beta-trisilicon tetranitride, (0001) surface, t_film = 4.4 Å / r2SCAN / theoretical minimum direct energy gap 1.751 eV [experimental value: bulk Si3N4 (γ, spinel, Fd-3m): band gap = 5.05 eV]
niningerite (magnesium monosulfide), (001) surface, t_film = 10.4 Å / PBE / electron affinity χ 2.67 eV
AlInO2 (space group P63/mmc, hexagonal), indium-site platinum, on 1 of 8 sublattice sites / r2SCAN (remark: doubtful) / total spin moment per cell 0.250 μB / max. atomic spin moment ms 0.033 μB
zircon-type BTaO4, tantalum-site molybdenum, on 1 of 6 sublattice sites / PBEsol / substitutional energy 4.24 eV
Zn3Cd2Se4Te (space group Imm2, orthorhombic), (100) surface, t_film = 8.5 Å / PBE / E_surf 0.24 J/m2
Pd2GeSi (space group P21/m, monoclinic), (001) surface, t_film = 12.6 Å / PBE / work function 4.47 eV
AlGa2ScO6 (space group Cm, monoclinic), neutral gallium vacancy (site 2 of 2), 30-atom supercell / r2SCAN / total spin moment per cell 3 μB / max. atomic spin moment ms 0.443 μB
TaMoS2Se2 (space group P3m1), neutral S vacancy (next to 3 Mo), 24-atom cell, from the pure elements / SevenNet-l3i5 (machine-learned potential) (remark: doubtful: it includes the strain energy of another functional's geometry) / defect formation enthalpy ΔHf 2.70 eV
Y3Si2I (space group P-3m1, trigonal), silicon-site antimony, on 1 of 8 sublattice sites / PBE (remark: doubtful: it includes the strain energy of another functional's geometry) / substitutional energy -1.06 eV
AlY2LaO6 (space group R3, rhombohedral) / MACE-MPA-0+D3(BJ) (machine-learned potential) / G_VRH 53.81 GPa / isotropic Young's modulus in the Voigt–Reuss–Hill (VRH) scheme 143.5 GPa / c11 252.7 GPa / c12 134.3 GPa / c13 96.43 GPa / c33 173.2 GPa
double perovskite MoMnBa2O6 (space group Fm-3m, cubic) / r2SCAN / max. atomic spin moment ms 4.456 μB [experimental value: ordered moment = 3.87 μB (for Mn, 1.5 K, neutron powder diffraction)]
titanium orthosilicate (TiSiO4) (space group Cmmm, orthorhombic), neutral silicon vacancy, 24-atom supercell, referenced to the pure elements / PBEsol / defect formation enthalpy ΔHf 13.25 eV
Zr2CN (space group P4/mmm), (110) surface, 11.6 Å film / AM05 / work function 2.70 eV
Zn3CdP8 (space group C222) / PBE+D3 / CBM effective mass 0.26 m0
SnSi2CGe2 (space group Imm2, orthorhombic) / PET-OMAD-S (machine-learned potential) / K0 90 GPa
D1a Ni4Mo / WC / near-Fermi-level density of states (DOS, window half-width ≈ 0.2 eV) 1.070 states/eV per atom